MACE-MPA-0 (machine-learned potential) run on TlSbTi2O6 (Amm2) finished: lowest optical phonon at the zone centre (negative if imaginary) = 22.12 cm⁻¹
PBEsol run on alpha-quartz GeO2 (P3221) finished: lowest optical phonon at the zone centre (negative if imaginary) = 118.4 cm⁻¹, mean electronic relative permittivity = 3.176, long-wavelength refractive index (mean over directions) = 1.782, birefringence (extraordinary less ordinary index) = 0.031 [experiment: refractive index = 1.735 (quartz), size of the birefringence = 0.04 (hexagonal); GeO2 (P42/mnm): electronic permittivity = 4.1 (in the basal plane)]
PW91 run on AlN (F-43m), +2% biaxial strain in the (111) plane, other dimensions held finished: lowest optical phonon at the zone centre (negative if imaginary) = 595.7 cm⁻¹, mean electronic relative permittivity = 4.673, long-wavelength refractive index (mean over directions) = 2.162, birefringence (extraordinary less ordinary index) = -0.017 [experiment: unstrained AlN (P63mc): refractive index = 2.15 (at 413.3 nm); unstrained AlN (zinc blende, F-43m): electronic permittivity = 4.2]
PBEsol run on cubic CdSe (F-43m), -1% biaxial strain in the (001) plane finished: lowest optical phonon at the zone centre (negative if imaginary) = 167.6 cm⁻¹